Crystal; Space group; System; Method; Remark; ω_max(Γ) [1/cm]; observed
antifluorite rubidium telluride; -; -; PBEsol; without LO-TO splitting; 83; -
Bi2LaO4Br; P4/mmm, #123; +0.8% uniaxial strain along [100]; r2SCAN+D3(BJ)-ATM; without LO-TO splitting; 513; -
AlInSrGe2; P3m1, #156; -; PBEsol; without LO-TO splitting; 261; -
ordered In0.25Al0.75P0.75Sb0.25; Pmm2, #25; -; PET-MAD-S 1.6 (machine-learned potential); without LO-TO splitting; 424; -
Mn2Sr2OSe2F2; I4/mmm, #139; at 12 GPa; PBEsol; without LO-TO splitting; 544; -
CsGdO2; P63/mmc; -; HSE06; without LO-TO splitting; 466; -
Al3Cu2PdZr3; P-62m, #189; -; PBEsol; without LO-TO splitting; 348; -
GaAl3BAs5; R3m; -1.5% biaxial strain in the (0001) plane; r2SCAN; without LO-TO splitting; 643; -
Mn3Ir3CrV; P-6m2, #187; -; SevenNet-l3i5 (machine-learned potential); without LO-TO splitting; 319; -
In3ZnAg4La2; Amm2, #38; -; r2SCAN; without LO-TO splitting; 218; -
NiLa3O; Pm-3m; -; PBEsol; without LO-TO splitting; 412; -
Pt3SnGe2; P6/mmm, #191; -; HSE06; without LO-TO splitting; 246; -
Mg3CaSe4; Cm, #8; at 2 GPa; PBEsol; without LO-TO splitting; 319; -
Hg3Zn3Se4Te2; Cm; at 1 GPa; PET-OMat-S+D3(BJ) (machine-learned potential); without LO-TO splitting; 215; -
LuSrBaAsO6; F-43m, #216; -; PBEsol; without LO-TO splitting; 759; -
AlBN2; P3m1, #156; at 2.5 GPa; r2SCAN; without LO-TO splitting; 1031; -
GaPOS3; P1, #1; -; PBEsol; without LO-TO splitting; 947; -
SnSr2SiGe; Pm, #6; -; HSE06; without LO-TO splitting; 350; -
ruthenium; R-3m, #166; -; rev-vdW-DF2; without LO-TO splitting; 264; -
Cd3Zn2STe4; Cm; -; HISS; without LO-TO splitting; 291; -
distrontium cuprate; Immm, #71; -; PBEsol; without LO-TO splitting; 528; -
CuPt2Zr; I4/mmm, #139; -; HSE06; without LO-TO splitting; 211; -
ordered MgS0.5Te0.5; P3m1, #156; -; PBEsol; without LO-TO splitting; 344; -
PdTeSe; P21/c, #14; -0.8% uniaxial strain along [010]; rVV10; without LO-TO splitting; 190; -
nickel disilicide; Fm-3m, #225; -; r2SCAN; without LO-TO splitting; 334; -
ordered Cd0.75Zn0.25Se; R3m, #160; at 3 GPa; PBEsol; without LO-TO splitting; 235; -
NiAs-type barium oxide; -; -; rigid-ion Morse (force field); without LO-TO splitting; 464; BaO (Fm-3m): highest zone-centre phonon = 146 cm⁻¹ (infrared TO mode)
Pd7Li; Fm-3m; on the lattice of Pd7Ni; MACE-MPA-0 (machine-learned potential); without LO-TO splitting; 295; -
PbCa2Cl6; C2/m, #12; -; r2SCAN+rVV10; without LO-TO splitting; 234; -
In2ScYN4; P4/mmm, #123; +2.4% biaxial strain in the (001) plane; PBEsol; without LO-TO splitting; 528; -
RhMnHf2; P4/mmm, #123; +1.6% uniaxial strain along [110]; PBEsol; without LO-TO splitting; 238; -
Cu2InPSe4; I-42m, #121; -; PBEsol; without LO-TO splitting; 232; -